According to vdW-DF-C09, As3SbSe6 (space group P2_1/m) has a calculated smallest direct gap of 0.664 eV.

According to PET-MAD-S 1.6 (machine-learned potential), gallium bismuth antimonide (Ga2BiSb) (space group P-4m2) (P-4m2 order with 33% unlike pairs) has an energy relative to the P-4m2 order with 17% unlike pairs of 1.428 meV/atom.

At the PET-OMAD-S (machine-learned potential) level, intermetallic Be8CoIrAl2 (space group P-4m2) (+0.5% uniaxial strain along [100]) shows an energy relative to the unstrained cell of 0.238 meV/atom and a uniaxial stress, positive in tension of 1.618 GPa.

According to SevenNet-0 (machine-learned potential), TaMoCo3Al3 (space group Pmm2) has a lowest optical phonon at the zone centre (negative if imaginary) of -28.33 cm⁻¹.

At the PET-OMat-S (machine-learned potential) level, Cr2GeMnS6 (space group R3) (R3 order with 38% unlike pairs) shows a bulk modulus of 58 GPa.

According to PET-OMat-S (machine-learned potential), intermetallic PdAu6Ga (space group I4/mmm) has a formation energy of -0.13 eV per atom.

At the LDA level, intermetallic Au5Sn (space group R32) shows a density of states within about 0.2 eV of the Fermi level of 0.284 states/eV per atom.

According to HSE06, chromium arsenide (Cr3As) (space group Pm-3n) has a density of states within about 0.2 eV of the Fermi level of 0.453 states/eV per atom.

According to r2SCAN, titanium indium nitride (Ti6In2N) (space group P-3m1) (at 1.5 GPa) has a density of states within about 0.2 eV of the Fermi level of 1.066 states/eV per atom.

At the PBEsol+DMFT level, bismuth vanadium selenide (BiVSe4) (space group C2/m) shows a largest lasting moment of a d shell in the paramagnet of 0.706 μB, a largest instantaneous moment of a d shell of 1.947 μB and a mass enhancement of the quasiparticles of 1.407.

According to HSEsol+SOC, C2H6Hg2O6S2 (space group C2/c) (at 1.5 GPa) has a mean electron effective mass of 0.64 electron masses.

According to rVV10, BrITeZr (space group R3m) has a mean electron effective mass of 0.99 electron masses.

At the PBEsol level, barium calcium aluminum oxide (BaCaAl2O5) (space group Cm) shows a median energy of the optical transitions of 9.354 eV.

According to r2SCAN+D3(BJ), Hf3SSe9Zr2 (space group P3m1) has a volume of 25.0 Å³ per atom.

At the r2SCAN level, AsAu2Ca2Sb (space group P3m1) (+2% biaxial strain in the (0001) plane) shows a strain normal to the (0001) plane of -1.586 %.

At the HSE06 level, Hf3ZrNi4Ga2Sb2 (space group C2) (-2.4% uniaxial strain along [001]) shows a lattice constant a of 8.345 Å, a lattice constant b of 11.96 Å, a lattice constant c of 5.811 Å, a density of 9.922 g/cm³, a mean distance to the nearest neighbour of 2.533 Å and a shortest distance from Sb to its first shell of neighbours of 2.553 Å.

At the PET-OMAD-S (machine-learned potential) level, ordered InP0.4Sb0.6 (space group Imm2) shows a shear modulus (Hill average) of 21.87 GPa, a Young's modulus (Hill average) of 57.01 GPa, a Poisson's ratio (Hill average) of 0.304, a Vickers hardness (empirical estimate) of 3.302 GPa, a longitudinal speed of sound in a polycrystal of 3.772 km/s and a transverse speed of sound in a polycrystal of 2.003 km/s.

At the HSE06 level, CGe5Si5Zr (space group P3m1) (remark: doubtful: it includes the strain energy of another functional's geometry) shows a formation energy of 0.33 eV per atom.

According to PBEsol, AgAu4Cu3Hf4Mg4 (space group P-43m) has a volume of 17.1 Å³ per atom.

At the PBEsol level, indium hafnium zirconium nitride (InHfZr2N4) (space group P2/m) shows a bulk modulus of 240 GPa.

Experiment gives Tl2SnCl6 (Fm-3m) a volume of 27.53 Å³/atom (diffraction). At the MS2 level, thallium hexachlorostannate (Tl2SnCl6) (space group Fm-3m) shows a volume of 27.8 Å³ per atom.

In the lab, K0.5Bi0.5TiO3 (alloy, P4mm) shows an optical gap of 3.01 eV (ceramic, direct, UV-visible). At the DSH level, potassium bismuth titanium oxide (KBiTi2O6) (space group R3) shows a calculated smallest direct gap of 5.025 eV and a median energy of the optical transitions of 8.408 eV.

According to MACE-MPA-0 (machine-learned potential), intermetallic Ta2CrFe (space group P4_2/mmc) has a bulk modulus of 246 GPa.

At the MACE-MPA-0 (machine-learned potential) level, strontium aluminum gallium selenide (Sr2Al3GaSe8) (space group Pm) (remark: without LO-TO splitting) shows a highest zone-center phonon frequency of 401 cm⁻¹.

At the PET-OMat-S (machine-learned potential) level, Br2ClCs2INi (space group Pm) shows a volume of 43.8 Å³ per atom.

According to r2SCAN, MgCd4Te5 (space group R3m) has a hole mass (harmonic mean over directions) of 0.269 m_e.

At the HSE12 level, Eu2Pd2Ag (space group C2/c) shows a calculated band gap of 0.00 eV.

According to MACE-MPA-0+D3(BJ) (machine-learned potential), strontium calcium scandium oxide (SrCa2Sc4O9) (space group R32) has a formation energy of -3.51 eV per atom.

At the vdW-DF-C09 level, lithium molybdenum selenide (Li2MoSe4) (space group Fd-3m) shows a lowest optical phonon at the zone centre (negative if imaginary) of 59.82 cm⁻¹.

According to HISS, lutetium gold phosphide (LuAuP2) (space group P4/nmm) has a density of states within about 0.2 eV of the Fermi level of 0.162 states/eV per atom.

According to r2SCAN, fluorite-type neptunium dihydride (+2.4% biaxial strain in the (001) plane) (remark: not the ground state) has a calculated band gap of 0.00 eV.

According to r2SCAN, lithium lutetium nickel germanide (LiLuNiGe) (space group F-43m) has a calculated band gap of 0.68 eV.